Simulation summary

formula & symmetry & system & measured & functional & remark & ionization potential [eV] \\
\hline
Sc2In4O9 & P-3c1 & (01-12) surface & - & r2SCAN+U & - & 6.01 \\
Ga2GeSe & I-42d & (110) surface & - & r2SCAN meta-GGA & - & 5.06 \\
Ca$_7$NbSi$_2$N$_9$(1 0 1) surface & P2$_1$/m & - & - & r2SCAN meta-GGA & - & 3.42 \\
ordered MgSiAs$_{1.5}$P$_{0.5}$(3 0 $\bar{1}$) surface & C2 & - & - & r2SCAN meta-GGA & - & 5.40 \\
BaCuBr$_3$(0 0 1) surface & Pnma & - & - & r2SCAN+rVV10 & - & 5.76 \\
NaIrSe$_2$(0001) surface & R$\bar{3}$m & - & - & r2SCAN+rVV10 & - & 2.23 \\
NaBiTe$_2$(10$\bar{1}$4) surface & R$\bar{3}$m & - & - & r2SCAN meta-GGA & - & 5.02 \\
BaSi2-type barium digermanide(0 0 1) surface & - & - & - & r2SCAN meta-GGA & - & 3.18 \\
V(SH)S(0 0 1) surface & P2$_1$/m & - & - & r2SCAN meta-GGA & - & 4.69 \\
stannite Cu$_2$HgGeS$_4$(0 0 1) surface & I$\bar{4}$2m & - & - & r2SCAN+rVV10 & - & 5.12 \\
nickel orthosilicate spinel(1 0 0) surface & - & - & - & r2SCAN meta-GGA & - & 6.48 \\
K2Si4O9 & P-1 & (011) surface & - & r2SCAN meta-GGA & - & 4.64 \\
clinopyroxene NaInGe$_2$O$_6$(1 1 0) surface & - & - & - & r2SCAN meta-GGA & - & 7.57 \\
indium arsenide(1 1 0) surface & - & - & ionisation energy = 5.42 eV ((110) face) & r2SCAN meta-GGA & - & 5.09 \\
YAl$_{26}$P$_{27}$(1 1 0) surface & F$\bar{4}$3m & - & - & r2SCAN meta-GGA & - & 6.04 \\
MgIn$_2$GeN$_4$(1 1 0) surface & Pmn2$_1$ & - & - & r2SCAN meta-GGA & - & 4.98 \\
Mg$_2$CdS$_3$(0 1 0) surface & Fdd2 & - & - & r2SCAN meta-GGA & - & 6.61 \\
HoSeBr(0 0 1) surface & Pmmn & - & - & r2SCAN+rVV10 & 4f levels left out & 6.67 \\
alpha-cesium molybdate(0 0 1) surface & - & - & - & r2SCAN+rVV10 & - & 5.72 \\
Ag(AsF$_6$)F(0 1 1) surface & Pnma & - & - & r2SCAN+rVV10 & - & 9.64 \\
CaFe2O4-type strontium indate(0 0 1) surface & - & - & - & r2SCAN+rVV10 & - & 5.60 \\
Rb$_2$Zn$_3$F$_8$(0001) surface & R$\bar{3}$m & - & - & r2SCAN+rVV10 & - & 4.52 \\
AgInSeS & Cc & (010) surface & - & r2SCAN+rVV10 & - & 5.96 \\
Sn3GeO5 & P21 & (101) surface & - & r2SCAN meta-GGA & - & 5.18 \\
γ-Y2Si2O7 & P21/c & (010) surface & - & r2SCAN meta-GGA & - & 6.67 \\
Cu$_2$HgSnSe$_2$S$_2$(1 0 0) surface & C2 & - & - & r2SCAN+rVV10 & - & 5.07 \\
CoAlO3 & P21/m & (001) surface, no spin & - & r2SCAN+U+rVV10 & - & 7.09 \\
ordered Mg$_{0.8}$Cd$_{0.2}$Te(2 1 0) surface & I$\bar{4}$ & - & - & r2SCAN meta-GGA & - & 5.98 \\
Ca$_3$AlSb$_3$(1 0 0) surface & Pnma & - & - & r2SCAN meta-GGA & - & 3.67 \\
Cu$_2$Ge$_3$O$_8$(1 0 0) surface & C2/m & - & - & r2SCAN+U & - & 6.93 \\
trechmannite (AgAsS$_2$) & - & (10$\bar{1}$1) facet & - & r2SCAN meta-GGA & - & 5.29 \\
Na3InS3 & C2/c & (010) surface & - & r2SCAN+rVV10 & - & 4.83 \\